* HgNa2O2 (I4/mmm), (001) surface plane: r²SCAN+rVV10 surface energy 0.50 J/m^2
* beta-strontium aluminate (P6_3), temperature: 300: hybrid DFT (HSE06) c-axis lattice thermal conductivity at 300 K from the Boltzmann transport equation with HSE06 2.10 W/(m·K)
* alpha-tin monoselenide: G0W0 from r²SCAN onset energy of fast electron-initiated impact ionization (G0W0) 4.22 eV, calculated G₀W₀ bandgap Eg entering the impact ionisation rates 1.28 eV, onset energy of fast impact ionization for holes (G0W0) 3.8 eV, hot-electron lifetime 15 eV above the conduction band edge (G0W0) 0.47 fs [measured: band gap = 0.98 eV (orthorhombic layered, 80 K, optical absorption)]
* Fe29Tb4Si5 (C2/m): DFT (r2SCAN) ΔEf -0.15 eV atom⁻¹
* BaGa2O4 (P63), (10-12) surface: DFT (r2SCAN) surface energy 1.19 J/m^2
* Sc3InS6 (R3): r²SCAN+rVV10, without spin-orbit coupling, over all directions me* 0.89 m_0
* Cu2B2Se3S (C2), (101) surface plane: DFT (r2SCAN) surface energy 0.38 J/m^2
* Ca3Sn2O7 (Cmc21), temperature: 300: Boltzmann equation in the hybrid HSE06 direction-averaged lattice thermal conductivity κ_lat at 300 K from the HSE06 phonon BTE 4.79 W/(m·K), lattice thermal conductivity along the least conductive direction at 300 K (BTE, HSE06) 4.16 W/(m·K), max-to-min anisotropy ratio of the phonon thermal conductivity at 300 K from HSE06 BTE calculations 1.26, mode-averaged relative phonon linewidth ⟨Γ/ω⟩ (HSE06 + BTE, 300 K) 2.04 %, fractional contribution of the wave-like channel to κph at T = 300 K (BTE, HSE06 force constants) 13.52 %
* Sn2Te3 (R-3m): r²SCAN+rVV10 ΔEf -0.23 eV atom⁻¹
* rock salt cadmium(II) oxide, temperature: 300: hybrid DFT (HSE06) phonon thermal conductivity in the direction of highest conductivity at 300 K from HSE06 Boltzmann transport calculations 9.77 W/(m·K), direction-averaged LTC in the isotopically pure limit at 300 K (phonon BTE at the HSE06 level) 9.88 W/(m·K), proportion of heat-carrying phonon scattering due to 4-phonon interactions at 300 K (Peierls-Boltzmann equation, HSE06 hybrid functional) 23.3 %, phonon MFP at 50% of cumulative κL at 300 K from the HSE06 Boltzmann transport equation 53.3 nm, κ_lat (a axis, 300 K, HSE06 BTE) 9.77 W/(m·K), phononic thermal conductivity κph parallel to the crystallographic b axis at 300 K from the BTE at the HSE06 level 9.77 W/(m·K)
* SiTeS (Pbcm), temperature: 300: r²SCAN+rVV10 κL along c at 300 K (r2SCAN-BTE) 7.72 W/(m·K)
* Al3Cu12Si (P4/mmm), (112) surface plane: DFT (r2SCAN) work function φ 4.64 eV
* thallium indium disulfide-III (P6_3/mmc): strained cells' levels (r²SCAN, without spin-orbit coupling) deformation potential constant for holes 2.5 eV
* CuTi2Si4 (Cmcm), (151) surface plane: DFT (r2SCAN) surface energy 1.82 J/m^2
* Hg4Se3S (Pmn21), (100) surface: r²SCAN+rVV10 surface energy 0.26 J/m^2
* In4RhCa (Pmma): DFT (r2SCAN) bulk modulus 68 GPa